ordered Ac2Se1.5S0.5Te in Cm, +1% uniaxial strain along [010], other dimensions held by DD-RSH-CAM → calculated Eg (direct) 3.198 eV
Cd5MgS4Se2 in Cm by r2SCAN meta-GGA → formation energy from the elements -0.9 eV/atom
MoAs2 in C2/m, -0.8% biaxial strain in the (001) plane by r2SCAN meta-GGA → maximum distance from As to its first-shell neighbors 2.926 Å, strain along the (001) plane normal 0.498 %
hexagonal Ga2S3 by PET-OMat-S (machine-learned potential) → V/N 23 Å³ per atom; vs measured: Ga2S3 (Cc): volume = 21.34 Å³/atom (294 K, diffraction)
MgLuNO in P4/mmm by GGA-PBEsol → Debye temperature ΘD from the average sound velocity 578.8 K
SrYAgTe3 (strontium yttrium silver telluride) in Cmcm by DFT-LDA (remark: doubtful: it includes the strain energy of another functional's geometry) → formation energy from the elements -1.2 eV/atom
CoAuP (cobalt gold phosphide) in P4/nmm by r2SCAN meta-GGA (remark: without LO-TO splitting) → highest optical phonon frequency at Γ 376 cm^-1
beta-cristobalite SiO2 in I-42d, -2% uniaxial strain along [110] by r2SCAN meta-GGA → minimum optical phonon frequency ω_min at the Γ point (imaginary modes negative) 146.3 cm^-1, lattice thermal conductivity κ⊥ (normal to c) at 300 K 14.71 W/(m K); vs measured: unstrained SiO2 (P3121): thermal conductivity = 6.21 W/(m K) (single crystal, in the basal plane, 300 K, TPRC recommended value from compiled measurements)
Na3K3Sb2AsH3 in R3 by GGA-PBEsol → electron effective mass m* 0.22 m_e
Au5Cu4 intermetallic in I4/mmm by GGA-PBEsol → DOS within ~0.2 eV of EF 0.276 states/eV per atom
ordered AuAlSe1.5Te0.5 in C2, at 6 GPa by r2SCAN meta-GGA (remark: without LO-TO splitting) → highest optical phonon frequency at Γ 392 cm^-1
ScAl2Si in Cmcm by SCAN → V/N 17 Å³ per atom
Ca2LaY intermetallic in P4mm by DFT-LDA → DOS within ~0.2 eV of EF 1.264 states/eV per atom, mean magnitude of the group velocity on the Fermi surface 1.966 10⁵ m/s
FeAu2Cu intermetallic in P4/mmm by TM → formation energy from the elements 0.1 eV/atom
Ni3Au3Pd2 intermetallic in C222 by PBEsol+DMFT → largest local d moment surviving at long times in the paramagnet 0.783 μB, largest instantaneous d-shell magnetic moment 1.040 μB, effective mass enhancement 4.729
Ti3SnO8 (titanium tin oxide) in P-43m, on the lattice of Zr3SnO8 by r²SCAN-L → calculated bandgap 1.9 eV
NiO (nickel oxide) in R-3m, -1% uniaxial strain along [1-100] by PBEsol+DMFT → largest local d moment surviving at long times in the paramagnet 1.877 μB, largest instantaneous d-shell magnetic moment 1.907 μB
Na2ScBO4 in I-4 by HSE06 hybrid DFT → calculated Eg (direct) 5.866 eV
ordered Sr0.5Ca0.5Y2Ag2Au in Imm2 by optB88-vdW → V/N 24 Å³ per atom
ordered In0.4Ga0.6P0.4As0.6 in Imm2, -2% biaxial strain in the (001) plane by HSE06 hybrid DFT → V/N 23 Å³ per atom
TiO2 (titanium oxide) in Pna21, +1% uniaxial strain along [010] by HSE06 hybrid DFT → calculated Eg (direct) 4.949 eV; vs measured: unstrained TiO2 (anatase, I41/amd): smallest direct gap = 3.98 eV (experiment quoted from earlier work)
MgGeN2 in P3m1 by GGA-PBEsol → Voigt–Reuss–Hill shear modulus 71.62 GPa, Young's modulus (Voigt–Reuss–Hill average) 183.2 GPa, second-order elastic constant C11 251.3 GPa, second-order elastic constant C12 96.91 GPa, second-order elastic constant C13 67.07 GPa
SrMgAu2 in P4/mmm, on the lattice of CaMgAu2 by r2SCAN meta-GGA → DOS within ~0.2 eV of EF 0.427 states/eV per atom, isotropically averaged Drude plasma energy 6.844 eV, ab-plane unscreened plasma frequency 6.901 eV, intraband plasma frequency ωp (E ∥ c) 6.729 eV, direction-averaged ρλ 10.14 10⁻¹⁶ Ω m², bulk resistivity × MFP, basal plane 10.51 10⁻¹⁶ Ω m²
YRhPtZn intermetallic in F-43m by r²SCAN+D3(BJ) → DOS within ~0.2 eV of EF 0.488 states/eV per atom, mean magnitude of the group velocity on the Fermi surface 4.467 10⁵ m/s